First-principles data

C6H16O14 (space group P-1), -0.5% biaxial strain in the (001) plane by rVV10 → cell length a 6.105 Å, cell length b 6.909 Å, unit cell dimension c 7.296 Å, density 1.968 g/cc, average distance from each atom to its closest neighbor 1.063 Å, d$_{min}$(H–first shell) 0.984 Å
AlGa$_2$In$_4$As$_7$ (space group C2, #5), biaxial ε$_∥$ = +1.6%, (001) plane by HSE06 → cell length a 13.46 Å, cell length b 6.011 Å, unit cell dimension c 9.221 Å, density 5.164 g/cc, average distance from each atom to its closest neighbor 2.531 Å, d$_{min}$(In–first shell) 2.640 Å
GeC (space group P3m1) by r2SCAN+rVV10 → cell length a 2.880 Å, unit cell dimension c 10.60 Å, density 5.536 g/cc, average distance from each atom to its closest neighbor 1.868 Å, d$_{min}$(C–first shell) 1.729 Å, longest C–X distance (X = first-shell neighbor) 1.974 Å
ZnO2 (space group Pa-3) by r2SCAN → cell length a 4.882 Å, density 5.558 g/cc, average distance from each atom to its closest neighbor 1.695 Å, minimum distance from Zn to any other atom 2.101 Å; vs measured: a = 4.871 Å (cubic, X-ray diffraction), density = 5.5 g/cm³
NbZr$_2$Hf$_2$S$_{10}$ (space group P3m1, #156) by r2SCAN+D3(BJ) → cell length a 3.593 Å, unit cell dimension c 29.24 Å, density 4.841 g/cc, average distance from each atom to its closest neighbor 2.533 Å, d$_{min}$(Zr–first shell) 2.546 Å, longest Zr–X distance (X = first-shell neighbor) 2.547 Å
Ni$_6$MnTiSc$_4$ (space group P$\bar{3}$m1, #164) by r2SCAN → cell length a 5.058 Å, unit cell dimension c 7.881 Å, density 6.038 g/cc, average distance from each atom to its closest neighbor 2.586 Å
Co$_3$Rh (space group P$\bar{6}$m2, #187), +0.5% [0001] uniaxial strain by PBEsol → cell length a 2.550 Å, unit cell dimension c 8.112 Å, density 10.16 g/cc, average distance from each atom to its closest neighbor 2.464 Å, d$_{min}$(Rh–first shell) 2.550 Å, longest Rh–X distance (X = first-shell neighbor) 2.578 Å
PdCoPt$_6$Fe$_8$ (space group P$\bar{1}$, #2), at p = 20 GPa by r2SCAN → cell length a 4.399 Å, cell length b 6.924 Å, unit cell dimension c 6.962 Å, density 14.70 g/cc, average distance from each atom to its closest neighbor 2.469 Å, d$_{min}$(Pt–first shell) 2.464 Å
ZnAg$_2$SiSSe$_3$ (space group Cm, #8), biaxial ε$_∥$ = -1.2%, (001) plane by r2SCAN → cell length a 10.71 Å, cell length b 8.141 Å, unit cell dimension c 8.500 Å, density 5.186 g/cc, average distance from each atom to its closest neighbor 2.328 Å, d$_{min}$(Se–first shell) 2.231 Å
CdCs$_2$ClI$_3$ (space group Immm, #71) by HSE06 → cell length a 5.478 Å, cell length b 5.989 Å, unit cell dimension c 19.08 Å, density 4.215 g/cc, average distance from each atom to its closest neighbor 3.142 Å
PdUSb$_2$ (space group P4/nmm, #129), biaxial ε$_∥$ = +3%, (001) plane by PBEsol → cell length a 4.433 Å, unit cell dimension c 9.140 Å, density 10.87 g/cc, average distance from each atom to its closest neighbor 2.943 Å, d$_{min}$(Sb–first shell) 2.758 Å, longest Sb–X distance (X = first-shell neighbor) 3.248 Å
TiAgLaO$_4$ (space group P4/nmm, #129), at p = 12 GPa by HSE06 → cell length a 3.645 Å, unit cell dimension c 12.98 Å, density 6.905 g/cc, average distance from each atom to its closest neighbor 2.029 Å, d$_{min}$(La–first shell) 2.342 Å, longest La–X distance (X = first-shell neighbor) 2.622 Å; vs measured: TiAgLaO4 (P4/nmm) at ambient pressure: a = 3.747, c = 13.275 Å (diffraction)
AlSc$_2$YN$_4$ (space group C2/m, #12), biaxial ε$_∥$ = +2%, (010) plane by r2SCAN → cell length a 10.79 Å, cell length b 3.159 Å, unit cell dimension c 5.688 Å, density 4.547 g/cc, average distance from each atom to its closest neighbor 2.202 Å, d$_{min}$(Sc–first shell) 2.188 Å
RbCuWO4 (space group I-4), -3% biaxial strain in the (001) plane by HSE06 → cell length a 5.738 Å, density 4.863 g/cc, average distance from each atom to its closest neighbor 1.975 Å, d$_{min}$(Rb–first shell) 2.874 Å
Pb4Cd2TeSSe4 (space group C2, no. 5), +1.6% (100) biaxial strain by HSE06 → cell length a 7.402 Å, cell length b 12.99 Å, unit cell dimension c 7.573 Å, density 7.471 g/cc, average distance from each atom to its closest neighbor 2.861 Å, d$_{min}$(Se–first shell) 2.754 Å
SrCd6ZnAg3 (space group Amm2), at 2 GPa by r2SCAN → cell length a 4.518 Å, cell length b 7.858 Å, unit cell dimension c 13.25 Å, density 8.129 g/cc, average distance from each atom to its closest neighbor 2.793 Å, d$_{min}$(Cd–first shell) 2.701 Å